Calculated properties

According to DFT (r2SCAN), hexagonal lanthanum oxysulphide has a volume of 20 Å3/atom. As measured, it has a volume of 19.70 Å³/atom (diffraction).
According to r2SCAN+U, CoF4 (P2/c) has a volume of 12 Å3/atom.